CaAl2Si2 (P-3m1): theory against experiment

Debye temperature
- calculated, DFT (PBEsol): 497.5 K
- calculated, DFT (r2SCAN): 531 K
- calculated, PET-OMAD-S (machine-learned potential): 460.4 K
- lab: 390 K (CaAl2Si2 type, calorimetric, relaxation calorimetry)

Lattice constant c
- calculated, DFT (PBE): 7.083 Å
- calculated, DFT (PBEsol): 6.983 Å
- calculated, DFT (r2SCAN): 7.108 Å
- lab: 7.131 Å (trigonal CaAl2Si2-type, 298 K, single crystal X-ray diffraction)
- lab: 7.145 Å (diffraction)

Band gap
- calculated, DFT (LDA): 0.00 eV
- calculated, PBE+SOC: 0.00 eV
- calculated, vdW-DF-C09: 0.00 eV
- calculated, PBE+D4: 0.00 eV
- calculated, WC: 0.00 eV
- calculated, hybrid DFT (HSE06): 0.00 eV
- calculated, DFT (PBEsol): 0.00 eV
- calculated, HSE06 with spin-orbit coupling: 0.00 eV
- calculated, DFT (PBE): 0.00 eV
- calculated, optB88-vdW: 0.00 eV
- calculated, DFT (r2SCAN): 0.00 eV
- calculated, PBEsol+D3: 0.00 eV
- calculated, SCAN: 0.00 eV
- calculated, r2SCAN+rVV10: 0.00 eV
- lab: 0 eV (CaAl2Si2 type, a metal, no gap)